Computed values

Task: estimate the OFR2 result for KNaCd2Sb2 [P-3m1] (remark: doubtful: it includes the strain energy of another functional's geometry).
Answer: ΔEf -0.39 eV/atom

Task: estimate the r2SCAN meta-GGA result for the (10-10) surface of ZrNi2Si [#194] (10.2 Å film).
Answer: mean nearest-neighbor separation 2.396 Å, height difference between the highest and lowest nuclei in the film 8.830 Å and shortest nearest-neighbor distance 2.321 Å

Task: estimate the HSE06 hybrid DFT result for Nb replacing Ta (Nb_{Ta}) in D022 TaPd3 [#139] (1 in 9).
Answer: average DOS within approximately ±0.4 eV of the Fermi level 0.286 states/eV per atom

Q: What does HSE06 hybrid DFT give for In2Ga2AlSb5 [I-4m2]?
A: The a is 4.465 Å, the lattice parameter c is 31.48 Å, the calculated density is 5.318 g/cm³, the mean nearest-neighbor separation is 2.707 Å and the shortest nearest-neighbor distance is 2.681 Å.

Q: What does PET-OMat-S (machine-learned potential) give for Pb2Si4CGe5 [#146]?
A: The Voigt–Reuss–Hill shear modulus is 8.35 GPa, the E_VRH is 23.83 GPa, the c11 is 84.30 GPa, the c12 is 45.41 GPa, the c13 is 39.04 GPa and the c33 is 74.54 GPa.

Task: estimate the DFT (PBEsol) result for W substituting for Y (17-fold site) in YSi3 [I4/mmm] (1 in 8).
Answer: substitution energy 3.77 eV

Experiment gives GaTe (P63/mmc) a smallest direct gap of 1.45 eV (film, optical transmission).
Task: estimate the rMS-RPBEl result for hexagonal gallium telluride.
Answer: theoretical maximum bandgap in the neighbourhood of the Fermi energy 0.452 eV and theoretical E_LUMO − E_HOMO 0.452 eV

Task: estimate the TM result for a neutral O interstitial (O_{i}) in PdNb2S2Se4 [#12] (27-atom cell).
Answer: average DOS within approximately ±0.4 eV of the Fermi level 0.192 states/eV per atom

Q: What does r2SCAN meta-GGA give for Ga replacing Si (Ga_{Si}) in zirconium silicate (ZrSiO4) [#141] (1 in 6)?
A: The a is 6.637 Å, the lattice parameter c is 6.083 Å, the mean distance between the dopant and its 4 nearest neighbours is 1.793 Å and the volumetric strain based on volume per atom is 1.973 %.

Task: estimate the vdW-DF-C09 result for the (1 0 0) surface of Pt2ZnGa2 [#127] (3.5 Å film).
Answer: average DOS within approximately ±0.2 eV of the Fermi level 0.644 states/eV per atom

Task: estimate the r2SCAN+SOC result for a neutral vacant La site (Va_{La}) (site 4 of 4) in CaLa9Y2 [#123] (24-atom cell).
Answer: average DOS within approximately ±0.4 eV of the Fermi level 1.450 states/eV per atom

Task: estimate the r2SCAN meta-GGA result for Cu3NiAl6 [#38] (remark: doubtful: the cell and its end members may not have kept one structure).
Answer: formation energy referenced to the I4/mmm phases of Ni2Al3 and Cu2Al3 16.32 meV atom⁻¹